{"compound": "(001) Cd3 Cl2 O2 surface", "space_group": "P2_1/c", "system": "11.9 Å film", "method": "LDA", "E_vac − E_CBM [eV]": 5.10}
{"compound": "Cl1 Eu2 H3", "space_group": "P-3m1", "system": "I at the Cl position (I_Cl), 1 in 4", "method": "r²SCAN", "net spin magnetic moment per cell [μ_B]": 56, "largest local spin magnetic moment μ_spin [μ_B]": 6.767}
{"compound": "Au1 Ba1 Sc1 Se3", "space_group": "P2_1/m", "method": "TASK", "orientationally averaged effective hole mass (harmonic average) [m0]": 0.581}
{"compound": "Mg4STe3", "space_group": "Pmm2", "system": "As substituting for S, 1 in 4", "method": "BLYP", "net spin magnetic moment per cell [μ_B]": 0.997, "largest local spin magnetic moment μ_spin [μ_B]": 0.292}
{"compound": "(101) Sc1 W1 surface", "space_group": "P4/nmm", "system": "11.8 Å film", "method": "r²SCAN", "average DOS within approximately ±0.2 eV of the Fermi level [states/eV per atom]": 1.123}
{"compound": "Mg3Au2InGe3", "space_group": "Cm", "method": "r²SCAN", "remark": "doubtful: it includes the strain energy of another functional's geometry", "formation enthalpy [eV atom⁻¹]": -0.21}
{"compound": "Lu2 O5 Si1", "space_group": "P2_1/c", "system": "Mn at the Si position (Mn_Si), 1 in 4", "method": "r²SCAN", "calculated largest energy gap near the Fermi level [eV]": 1.146, "calculated electronic gap between occupied and empty levels [eV]": 1.146, "experimental value": "undoped Lu2 O5 Si1 (C2/c): optical gap = 6.6 eV (8 K)"}
{"compound": "(100) Ni3 Pt1 surface", "space_group": "I4/mmm", "system": "3.6 Å film", "method": "PBEsol", "E_surf [J m⁻²]": 2.50}